DFT results

crystal	space group	case	functional	remark	result	expt.
La4Y3AlO12	P-1	-	r²SCAN	-	volume 14.3 Å³ per atom	-
Pt2Co5Cu	Cmmm	-	MS-B86bl	-	density of states within about 0.2 eV of the Fermi level 0.807 states/eV per atom; spin polarisation near the Fermi level -60.85 %; largest spin moment on one atom 1.921 μB	-
ordered Hg0.2Cd0.8S0.6Se0.4	Imm2	on the lattice of HgZn4S3Se2	r²SCAN	-	theoretical band gap 1.27 eV	-
HfTi4S10	P-3m1	-	MS-PBEl	-	theoretical band gap 0.36 eV	-
Al3S4	C2/m	-	r²SCAN	-	lattice constant a 12.88 Å; lattice constant b 3.495 Å; lattice constant c 6.005 Å; density 2.821 g/cm³; mean distance to the nearest neighbour 2.383 Å; β of the conventional cell 114.4 °	-
hafnium(IV) silicate (HfSiO4)	F-43m	-1.2% uniaxial strain along [110]	GGA-PBEsol	without LO-TO splitting	top optical phonon 1066 cm⁻¹	unstrained HfSiO4 (I41/amd): highest zone-centre phonon = 1018 cm⁻¹ (Raman spectroscopy)
tantalum monophosphide (TaP)	I41md	+1.5% biaxial strain in the (100) plane	SCAN	-	energy relative to the unstrained cell 7.014 meV/atom; mean in-plane stress, positive in tension 5.097 GPa	-
half-Heusler TiPtGe	F-43m	-0.75% uniaxial strain along [110]	r²SCAN	doubtful	mean electron mass 0.56 electron masses	-
Cu3AuPd6	C2	on the lattice of Cu3AuAg6	r²SCAN	doubtful: the average over energy may be far from the value at the Fermi level itself, and can even change the other way	density of states within about 0.2 eV of the Fermi level 0.999 states/eV per atom	-
InGaAlN3	I212121	-	r²SCAN	-	hole mass (harmonic mean over directions) 0.450 m_e	-
La4NbSe2S	Fmmm	on the lattice of La4SbSe2S	GGA-PBEsol	-	density of states within about 0.4 eV of the Fermi level 1.020 states/eV per atom	-
beta-triberyllium dinitride	-	+1.5% biaxial strain in the (0001) plane	optB88-vdW	-	hole mass (harmonic mean over directions) 0.809 m_e; energy relative to the unstrained cell 5.184 meV/atom; mean in-plane stress, positive in tension 8.020 GPa	-